Computed values

Task: estimate the PBEsol result for AlAgV4C2 [P-6m2].
Answer: cell volume per atom 12 Å³ per atom

Q: What does PBEsol give for Cd2MgTe3 [P3m1]?
A: The ΔHf is -0.5 eV/atom.

Task: estimate the optB88-vdW result for PtSb2 [Fm-3m].
Answer: ΔHf -0.2 eV/atom
In the lab, PtSb2 (Pa-3) shows a formation enthalpy of -161 kJ/mol (at 298 K, by direct synthesis calorimetry).

Q: What does PBEsol give for TlK2Cl3 [Immm] (+1.5% biaxial strain in the (100) plane)?
A: The softest optical mode frequency at q = 0 (negative if unstable) is 45.79 cm^-1.

Q: What does HSE06 give for Ca4TeSIBr [P2/m]?
A: The density of electronic states g(E) within roughly 0.4 eV on either side of the Fermi level is 0.427 states/eV per atom, the GH is 17.86 GPa, the polycrystalline Young's modulus (Hill) is 44.52 GPa, the largest normal-mode wavenumber at the simulation cell's Brillouin-zone center is 260.8 cm^-1, the mixing enthalpy with respect to P2/m Ca4TeSI2 and P2/m Ca4TeSBr2 is 18.33 meV atom⁻¹ and the Poisson's ratio (Voigt–Reuss–Hill average) is 0.247.

Task: estimate the WC result for Co2LiSi [Fm-3m].
Answer: cell volume per atom 10 Å³ per atom

Task: estimate the MGGAC result for VGdO4 [P4/nbm] (-2% uniaxial strain along [110]).
Answer: calculated band gap Eg 2.6 eV

Task: estimate the r2SCAN+D3(BJ) result for ZnGeO3 [P-1].
Answer: calculated band gap Eg 2.8 eV

Task: estimate the PET-OMAD-S (machine-learned potential) result for Ta2HfC2 [C2/m].
Answer: cell volume per atom 13 Å³ per atom

Q: What does MACE-MPA-0 (machine-learned potential) give for PdTi2Sb3 [P-4m2] (on the lattice of Hf2PdSb3)?
A: The softest optical mode frequency at q = 0 (negative if unstable) is -50.52 cm^-1.

Task: estimate the PET-OMat-S (machine-learned potential) result for AlB2As3 [I-4m2] (at 10 GPa).
Answer: cell volume per atom 16 Å³ per atom

Task: estimate the CHGNet 0.3.0 (machine-learned potential) result for Ta3Sc [P63/mmc].
Answer: cell volume per atom 20 Å³ per atom

Q: What does AM05 give for Al4NP2As [R3m]?
A: The calculated band gap Eg is 0.0 eV.

Task: estimate the r2SCAN result for GeBi2S4 [R-3m] (at 1.5 GPa).
Answer: calculated band gap Eg 0.8 eV

Q: What does HSEsol give for Ga6Ca [P4/mmm]?
A: The calculated band gap Eg is 0.0 eV.

Q: What does r2SCAN give for Ga4In2PSb5 [P3m1] (-2.4% biaxial strain in the (11-20) plane)?
A: The εzz (z normal to the (11-20) plane) is 1.689 %.